DFT results

Crystal  Symmetry  Theory  Remark  Volume [Å³/atom]  expt.
AsB$_{2}$Sb  P3m1  DFT-PBEsol  -  15.7  -
Ta2N  P-31m  DFT (LDA)  -  12.9  -
TaNb3O8  Pmmm  MACE-MPA-0 (machine-learned potential)  -  12.2  -
C$_{3}$GeSi$_{3}$Sn  Pm  PET-OMAD-S (machine-learned potential)  doubtful: it relaxed to a cell whose proportions differ from the given one's by over 8%  13.9  -
orthorhombic PdS$_{2}$  -  r2SCAN+rVV10  -  19.1  volume = 18.99 Å³/atom (diffraction)
BCCuRu  Amm2  MACE-MPA-0 (machine-learned potential)  -  9.2  -
CoNiSe$_{4}$  P2/m  DFT-PBEsol  -  16.9  -
ReW2MoO12  P4mm  DFT-PBE  -  14.1  -
AuGe$_{2}$Ru  Pmn2$_{1}$  DFT-PBEsol  -  16.2  -
2H-AlP  -  PET-OMAD-S (machine-learned potential)  -  20.5  -
B20 RuSi  -  DFT (LDA)  -  12.7  -
Al$_{2}$GaSb$_{3}$  P3m1  DFT-PBEsol  -  29.1  -
TiVP2S6  C2  PBE+D3(BJ)  doubtful  18.2  -
CuInY$_{2}$  P4/mmm  SevenNet-l3i5 (machine-learned potential)  -  24.5  -
GaN$_{4}$Sc$_{2}$Y  Pmm2  PET-OMat-S (machine-learned potential)  -  12.1  -
AsGaInSb  P3m1  PET-OMAD-S (machine-learned potential)  -  28.5  -
GeTlY  Cmcm  DFT-PBE  -  24.6  -
Mg$_{3}$O$_{12}$Si$_{4}$Zn  C2  DFT-PBEsol  -  14.1  -
C$_{2}$Ge$_{5}$Si$_{3}$  Cm  PET-MAD-S 1.6 (machine-learned potential)  -  16.9  -
MoSSe  Pm  PET-MAD-S 1.6+D3(BJ) (machine-learned potential)  -  19.3  -
CoNaO$_{2}$  Pmmn  PET-OMat-S (machine-learned potential)  doubtful: it relaxed to a cell whose proportions differ from the given one's by over 8%  10.6  -
Al$_{3}$Pt$_{2}$  P-3m1  PET-OMat-S (machine-learned potential)  -  16.3  -
Ge$_{4}$Si$_{4}$TaTi$_{2}$Zr  C222  optB88-vdW  -  16.3  -
Cd$_{2}$GeLi$_{4}$S$_{8}$Sn  Pm  PET-OMAD-S (machine-learned potential)  -  21.6  -